{"formula": "ordered VS1.5Se0.5", "case": "nanosheet, using the Mo2S3Se cell parameters", "xc": "HSEsol", "net magnetization [Bohr magnetons per atom]": 0.33}
{"formula": "CrO3", "sg": "Ama2", "xc": "PBE+D3(BJ)", "V/N [Å³ per atom]": 14.6, "experiment": "volume = 14.71 Å³/atom (diffraction)"}
{"formula": "HfSi3O8", "sg": "No. 115", "xc": "DFT (r2SCAN)", "heat of formation [eV atom⁻¹]": -3.08}
{"formula": "chalcopyrite copper gallium diselenide", "case": "(001)-plane biaxial strain: -1.6%", "xc": "DFT (PBEsol)", "lowest zone-center optical phonon frequency (negative if imaginary) [cm^-1]": 63.88}